Computed values

Formula & Space group & Case & observed & Functional & Result \\
\hline
ordered Hf₂Mo₀.₅W₀.₅Pb & P4/mmm & - & - & HSE & computed band gap Eg 0.00 eV \\
CrPt₉Ag₂ & P4/mmm & ferromagnetic & - & LDA & DOS within ~0.4 eV of EF 1.070 states/eV per atom; spin polarisation near the Fermi level 17.02 %; max. atomic spin moment ms 2.144 μ_B \\
copper gallium ditelluride & I4/mcm & - & - & GGA-PBEsol & volume 22.4 Å^3/atom \\
C₈H₁₂N₄ & P-1 & at 2 GPa & C8H12N4 (P-1): a = 5.422, b = 6.157, c = 7.628 Å (183 K, X-ray diffraction, on the paper's own axes) & r2SCAN+D3(BJ) & cell parameter a 4.986 angstrom; b 5.815 angstrom; c 7.059 angstrom; crystallographic density Dx 1.397 g/cm³; ⟨dNN⟩ 1.140 angstrom; shortest center-to-vertex distance in the C coordination polyhedron 1.084 angstrom \\